Simulation summary

InAl3Se4 (P63mc) was studied in revTPSS, where its theoretical minimum direct energy gap equals 1.848 eV.
Within hybrid DFT (HSE06), scheelite LuVO<sub>4</sub> (under 5 GPa pressure) is found to have a theoretical minimum direct energy gap of 4.349 eV. When LuVO4 (I41/amd) at ambient pressure is measured, the band gap is 3.8 eV (single crystal).
delafossite CuAlO<sub>2</sub> (R-3m, #166) (uniaxial strain ε = +1.6% along [11-20]) was studied in DFT (PBEsol), where its theoretical minimum direct energy gap equals 2.539 eV.
Within r2SCAN+D3(BJ), K<sub>2</sub>ThCu<sub>2</sub>S<sub>4</sub> (C2/m, #12) (under 3 GPa pressure) is found to have a theoretical minimum direct energy gap of 1.136 eV. Experiment gives K2ThCu2S4 (C2/m) at ambient pressure a band gap of 2.17 eV (optical measurement).
hexagonal delafossite YCuO<sub>2</sub> (under biaxial strain of +1% in the (0001) plane, other dimensions fixed) was studied in hybrid DFT (HSE06), where its theoretical minimum direct energy gap equals 4.045 eV.
PbSnSSe (R-3m) was studied in SCAN0, where its theoretical minimum direct energy gap equals 0.855 eV.
NaZnCl<sub>3</sub> (R-3, #148) was studied in SCAN, where its theoretical minimum direct energy gap equals 4.819 eV.
Within hybrid DFT (HSE06), AcScTeO<sub>6</sub> (P312, #149) (uniaxial strain ε = -2% along [0001]) is found to have a theoretical minimum direct energy gap of 4.862 eV, a strain energy of 2.190 meV per atom and a uniaxial stress (+ tensile, − compressive) of -2.364 GPa.
Within hybrid DFT (HSE06), monoclinic BaMgB2O5 (#5) (+0.5% (100) biaxial strain) is found to have a theoretical minimum direct energy gap of 6.426 eV, a strain energy of 0.225 meV per atom and an average in-plane stress (σ<sub>xx</sub> + σ<sub>yy</sub>)/2 (tensile > 0) of 0.531 GPa.
Within hybrid DFT (HSE06), cubic Hf<sub>3</sub>N<sub>4</sub> is found to have a theoretical minimum direct energy gap of 1.925 eV. Experiment gives it a band gap of 1.8 eV (at an unstated temperature, by x-ray absorption and emission).
Within optB88-vdW, BaMgBiF (P4/nmm, #129) (ε<sub>biax</sub> = +1% in the (001) plane) is found to have a theoretical minimum direct energy gap of 1.232 eV. Experiment gives unstrained BaMgBiF (LaOAgS-type (1111) tetragonal, P4/nmm) a band gap of 0.9 eV (powder, diffuse reflectance).
Within hybrid DFT (HSE06), NaBiS<sub>2</sub> (R-3m, #166) (constrained to the NaDyS<sub>2</sub> lattice) is found to have a theoretical minimum direct energy gap of 2.283 eV. Experimentally, NaBiS2 (alloy, Fm-3m) has a band gap of 1.4 eV (nanostructure, optical absorption).